[HSE06+D3] ZnAl2Se4 (space group No. 166), (0001)-plane biaxial strain: +1%: calculated band gap = 1.9 eV [measured: unstrained ZnAl2Se4 (I-4): band gap 3.52 eV (13 K, optical energy gap)]
[GGA-PBEsol] Hf2In2C (space group No. 166): calculated band gap = 0.0 eV
[OFR2] Cr2HgN (space group Pmmn): net magnetic moment = 0.6 μB per atom
[r²SCAN] MoVS2Se2 (space group P-6m2): net magnetic moment = 0.2 μB per atom
[vdW-DF-cx] LaIn2O4 (space group No. 63): density of states within about 0.4 eV of the Fermi level = 0.233 states/eV per atom
[DFT-LDA] C2H7N3Se2 (space group P-1) (remark: doubtful): hole mass (harmonic mean over directions) = 2.612 m_e
[RPA@r2SCAN] half-Heusler NbIrGe (space group No. 216): formation energy = -0.6 eV per atom
[GGA-PBEsol] MnFe5Ni2 (space group No. 47): volume = 11 Å³ per atom